Calculated properties

stishovite (SiO2) (P42/mnm), at 4 GPa | PBEsol (remark: without LO-TO splitting) | highest Γ-point phonon frequency: 943 cm-1; vs observed: SiO2 (rutile (stishovite), P42/mnm) at ambient pressure: highest zone-centre phonon = 967 cm⁻¹ (Raman scattering)
calcite-type scandium borate | PET-OMAD-S (machine-learned potential) (remark: without LO-TO splitting) | highest Γ-point phonon frequency: 1206 cm-1
theta-CuAl₂ (I4/mcm), at 3 GPa | PET-OMAD-S (machine-learned potential) (remark: without LO-TO splitting) | highest Γ-point phonon frequency: 338 cm-1
fluorite-type strontium chloride (Fm3̄m), -0.5% biaxial strain parallel to (110) | PBEsol (remark: without LO-TO splitting) | highest Γ-point phonon frequency: 184 cm-1
hexagonal niobium disilicide | PBEsol (remark: without LO-TO splitting) | highest Γ-point phonon frequency: 398 cm-1
Hf2NbCN2 (I4mm) | PET-OMAD-S (machine-learned potential) (remark: without LO-TO splitting) | highest Γ-point phonon frequency: 613 cm-1
V₃Sb (Pm3̄n), cell parameters taken from Nb₃Sb | PET-OMAD-S (machine-learned potential) (remark: without LO-TO splitting) | highest Γ-point phonon frequency: 173 cm-1
rock-salt scandium monosulfide, at 2 GPa | r2SCAN (remark: without LO-TO splitting) | highest Γ-point phonon frequency: 328 cm-1
Nb₂TaTiC₄ (P4/mmm) | MACE-MPA-0 (machine-learned potential) (remark: without LO-TO splitting) | highest Γ-point phonon frequency: 568 cm-1
L12 PdCu3 (Pm-3m), -0.8% biaxial strain in the (001) plane | PBEsol (remark: without LO-TO splitting) | highest Γ-point phonon frequency: 255 cm-1
rock-salt MgS (Fm-3m), at 15 GPa | PBE (remark: without LO-TO splitting) | highest Γ-point phonon frequency: 328 cm-1; vs observed: MgS (Fm-3m) at ambient pressure: highest zone-centre phonon = 240 cm⁻¹ (infrared spectroscopy)
CdAu (P6₃/mmc) | PBEsol (remark: without LO-TO splitting) | highest Γ-point phonon frequency: 172 cm-1
B32 GaLi, -3% biaxial strain in (001), no Poisson relaxation | PBEsol (remark: without LO-TO splitting) | highest Γ-point phonon frequency: 397 cm-1
PdMoSi₂ (P4/mmm) | PBEsol (remark: without LO-TO splitting) | highest Γ-point phonon frequency: 341 cm-1
rock-salt titanium nitride (Fm3̄m), at 10 GPa | PBEsol (remark: without LO-TO splitting) | highest Γ-point phonon frequency: 571 cm-1
Mg₂SiSe₄ (Fd3̄m) | PBEsol (remark: without LO-TO splitting) | highest Γ-point phonon frequency: 387 cm-1
NiCuAl2 (P4/mmm) | PET-OMat-S (machine-learned potential) (remark: without LO-TO splitting) | highest Γ-point phonon frequency: 337 cm-1
rock-salt tantalum carbide, at 10 GPa | PET-OMAD-S (machine-learned potential) (remark: without LO-TO splitting) | highest Γ-point phonon frequency: 596 cm-1
antifluorite rubidium sulfide (Fm3̄m), at 2 GPa | LDA (remark: without LO-TO splitting) | highest Γ-point phonon frequency: 188 cm-1
Sr₂PBr (R3̄m) | PET-MAD-S 1.6 (machine-learned potential) (remark: without LO-TO splitting) | highest Γ-point phonon frequency: 234 cm-1
VTaHfC₂ (R3m) | r2SCAN (remark: without LO-TO splitting) | highest Γ-point phonon frequency: 664 cm-1
palladium silicide (Pd₂Si) (Fm3̄m) | r2SCAN (remark: without LO-TO splitting) | highest Γ-point phonon frequency: 317 cm-1
ordered In₀.₅Ga₀.₂₅Al₀.₂₅N (P4̄2m) | PET-OMAD-S (machine-learned potential) (remark: without LO-TO splitting) | highest Γ-point phonon frequency: 641 cm-1
InAgNi₂ (Fm3̄m) | PET-OMat-S (machine-learned potential) (remark: without LO-TO splitting) | highest Γ-point phonon frequency: 203 cm-1
MgCdS2 (P-4m2) | PBEsol (remark: without LO-TO splitting) | highest Γ-point phonon frequency: 341 cm-1
PtRhIr₂ (I4/mmm) | SevenNet-l3i5 (machine-learned potential) (remark: without LO-TO splitting) | highest Γ-point phonon frequency: 155 cm-1
BiPtSe (P2₁3) | PBEsol (remark: without LO-TO splitting) | highest Γ-point phonon frequency: 177 cm-1
omega-phase titanium | PBEsol (remark: without LO-TO splitting) | highest Γ-point phonon frequency: 224 cm-1
AlB2-type MgB2 (P6/mmm) | WC (remark: without LO-TO splitting) | highest Γ-point phonon frequency: 684 cm-1
vanadium diphosphide (VP₂) (P6/mmm) | PET-OMat-S (machine-learned potential) (remark: without LO-TO splitting) | highest Γ-point phonon frequency: 234 cm-1
Cd₂MgS₃ (P3m1) | PBEsol (remark: without LO-TO splitting) | highest Γ-point phonon frequency: 355 cm-1
scheelite-type calcium tungstate | PBEsol (remark: without LO-TO splitting) | highest Γ-point phonon frequency: 903 cm-1; vs observed: highest zone-centre phonon = 912 cm⁻¹ (scheelite, single crystal, Raman, Ag mode)